DFT results

According to r2SCAN+rVV10, MoIn$_{2}$S$_{2}$ [P3m1] has an enthalpy of formation of -0.58 eV atom⁻¹. According to HSE06 hybrid DFT, calcium titanate [P4/mbm] has a computed bandgap energy of 3.45 eV. As measured, CaTiO3 (perovskite) has a band gap of 3.5 eV (approximate value). According to r2SCAN meta-GGA, PbTlHgY [P4/mmm] has an enthalpy of formation of -0.37 eV atom⁻¹. According to r2SCAN, for the best-conducting or the mean polarisation, BeScB [P6$_{3}$/mmc] (remark: above a zero of ε1 at 0.50 eV that is too damped to count) has a lowest plasmon resonance energy (max-conductivity or avg. polarization) of 17.91 eV. According to r2SCAN+rVV10, AgBiCdSe₃ [P3m1, trigonal] has a ρ of 7.68 g/cm^3, a formation energy with respect to competing phases of 32 meV/atom and a cohesive energy per atom of 2.96 eV atom⁻¹. According to r2SCAN+rVV10, 2H-cadmium iodide has a frequency of the lowest-lying optic mode at the zone centre of 58 cm^-1, a wavenumber of the highest vibrational mode at the Brillouin zone center with TO–LO splitting of 150 cm^-1 and a smallest principal static dielectric constant of 5.28. According to r2SCAN+D4, HgTiB$_{2}$O$_{6}$ [R$\bar{3}$] has an atomic volume of 10.3 Å³/atom. At the r2SCAN+rVV10 level, Ba$_{2}$KSbO [P4/mmm] shows a conduction-band effective mass of 0.21 m_0. At the r2SCAN+rVV10 level, Tl2HfS3 [P21/m] shows a magnetic moment of 0.00 μ_B/atom. At the r2SCAN meta-GGA level, cadmium selenite [Pnma] shows a computed min. direct gap of 3.94 eV. At the r2SCAN meta-GGA level, Li$_{2}$SbO$_{5}$P [P4/ncc] shows an enthalpy of formation of -2.10 eV atom⁻¹. According to r2SCAN, from the optical spectrum, BaMg2Tl2 [I4/mmm] has a free-carrier plasma energy of 4.41 eV. At the r2SCAN, harmonic level, Ca$_{4}$HF$_{8}$ [R$\bar{3}$m] shows a lowest zone-center optical phonon frequency from r2SCAN (imaginary modes shown as negative) of 108 cm^-1, a largest vibrational wavenumber at the Brillouin-zone centre (r2SCAN, LO shift omitted) of 4595 cm^-1, a r2SCAN frequency of the softest cell-doubling mode (imaginary shown as negative) of 76 cm^-1, a most negative vibrational frequency with the r2SCAN meta-GGA (0 if all frequencies are real) of 0 cm^-1, a highest phonon frequency calculated with r2SCAN of 4595 cm^-1 and an average phonon frequency ⟨ω⟩ calculated with r2SCAN of 329 cm^-1. At the Boltzmann equation in r2SCAN level, PtO2 [Pnnm] (temperature: 300, grain: 20) shows a directionally averaged lattice thermal conductivity κ$_{L}$ at 300 K from the r2SCAN phonon BTE of 114.08 W/(m·K), a lattice thermal conductivity along the least conductive direction at 300 K (BTE, r2SCAN) of 23.12 W/(m·K), a r2SCAN Boltzmann-transport lattice thermal conductivity anisotropy (highest/lowest direction) at 300 K of 11.35, an average frequency-normalised phonon linewidth at 300 K (Boltzmann transport, r2SCAN) of 0.2 %, a ratio of coherence conductivity κ$_{c}$ to total lattice thermal conductivity κ$_{L}$ at 300 K (BTE with the r2SCAN functional) of 0.0 % and a phonon thermal conductivity for 20 nm grains at 300 K calculated with r2SCAN of 12.4 W/(m·K). According to DFT (PBEsol), SrSmO(BO3) [R32] has a piezoelectric coefficient e$_{33}$ along the direction of its maximum of 0.36 C/m², a highest longitudinal piezoelectric charge constant of 3.0 pC/N, a maximum piezoelectric voltage constant g$_{33}$ of 18.0 mV m/N, a largest shear piezoelectric strain constant of 7.1 pC/N, a hydrostatic piezoelectric strain constant of 0.0 pC/N and a maximum thickness-extensional electromechanical coupling k_t² of 0.4 %. At the DFT (PBEsol) level, Pd2B [P-3m1] (wavelength: 633, thickness: 10) shows a chroma √(a*² + b*²) of 5, a fraction of incident solar radiation absorbed by a flat surface of 40 %, a light transmittance τ$_{v}$ of a layer of thickness 10 nm under daylight illumination of 35 %, a width of the hyperbolic energy window of 0.00 eV and a difference in reflectivity between polarization directions at a wavelength of 633 nm of 6 points. At the r2SCAN meta-GGA level, SnNi$_{3}$SbS$_{2}$ [R$\bar{3}$m] shows a ρ of 6.97 g/cm^3, a formation energy with respect to competing phases of 55 meV/atom, a cohesive energy per atom of 4.00 eV atom⁻¹ and a DOS at the Fermi level of 0.30 per eV per atom. According to r2SCAN meta-GGA, WGeSi [P4/nmm] has an atomic volume of 15.0 Å³/atom. At the DD-RSH-CAM with spin-orbit coupling level, TlAgSe [P4/nmm] shows a computed bandgap energy of 0.78 eV. According to r2SCAN meta-GGA, CoAcN$_{3}$ [C2/m] has a ratio of coherence conductivity κ$_{c}$ to total lattice thermal conductivity κ$_{L}$ at 300 K (BTE with the r2SCAN functional) of 6 %, a r2SCAN Boltzmann-transport lattice thermal conductivity anisotropy (highest/lowest direction) at 300 K of 2.12, a lattice thermal conductivity along the least conductive direction at 300 K (BTE, r2SCAN) of 1.77 W/(m·K), an average frequency-normalised phonon linewidth at 300 K (Boltzmann transport, r2SCAN) of 3.2 %, a κ$_{L}$ along the highest-κ direction at 300 K (r2SCAN, BTE) of 3.76 W/(m·K) and a phonon MFP at 50% of cumulative κ$_{L}$ at 300 K from the Boltzmann transport equation with r2SCAN of 24.6 nm. At the HSE06 hybrid DFT level, PbRbIBr$_{2}$ [P4/mbm] shows a computed bandgap energy of 2.14 eV. At the r2SCAN meta-GGA level, MgLi$_{2}$F$_{4}$ [Pbam] shows a low-frequency dielectric constant of 7.2. At the r2SCAN+rVV10 level, silica [Cmc2$_{1}$] shows a ρ of 1.99 g/cm^3, a formation energy with respect to competing phases of 31 meV/atom and a cohesive energy per atom of 6.53 eV atom⁻¹. In the lab, SiO2 (amorphous, silica glass) shows a density of 2.21 g/cm³. In the lab, SiO2 (phase not stated) shows a cohesive energy of 1864.9 kJ/mol (298 K). At the r2SCAN meta-GGA level, Zn$_{3}$SeS$_{2}$ [Pmn2$_{1}$] (remark: or more) shows an effective hole mass m$_{h}$* along the direction of largest mass of 50 m_0. According to r2SCAN, from the optical spectrum, Rh$_{2}$YLu [Fm$\bar{3}$m] (wavelength: 633, thickness: 10) has a free-carrier plasma energy of 4.88 eV. At the r2SCAN meta-GGA level, rock-salt lutetium monotelluride [Fm$\bar{3}$m] shows an atomic volume of 27.4 Å³/atom. Experimentally, it has a volume of 26.48 Å³/atom (diffraction). According to DFT (PBE), Pt$_{3}$Cs$_{2}$Se$_{4}$ [Fmmm] has an enthalpy of formation of -0.72 eV atom⁻¹. According to DFT (PBEsol), Na3Li4Be3Cl13 [P63] has an enthalpy of formation of -1.70 eV atom⁻¹. At the r2SCAN, of the electrons alone, at long wavelengths level, sodium perrhenate [I$\bar{4}$2m] shows an optical refractive index of 1.673 and a birefringence δ of 0.043. According to r2SCAN+rVV10, GeSiH [P$\bar{3}$m1] has a ρ of 3.22 g/cm^3 and a cohesive energy per atom of 3.69 eV atom⁻¹. At the r2SCAN meta-GGA level, In$_{2}$NiSr [Cmcm] shows a magnetic moment of 0.00 μ_B/atom. At the r2SCAN+rVV10 level, cotunnite-type lead bromide [Pnma] shows a conduction-band effective mass of 0.79 m_0.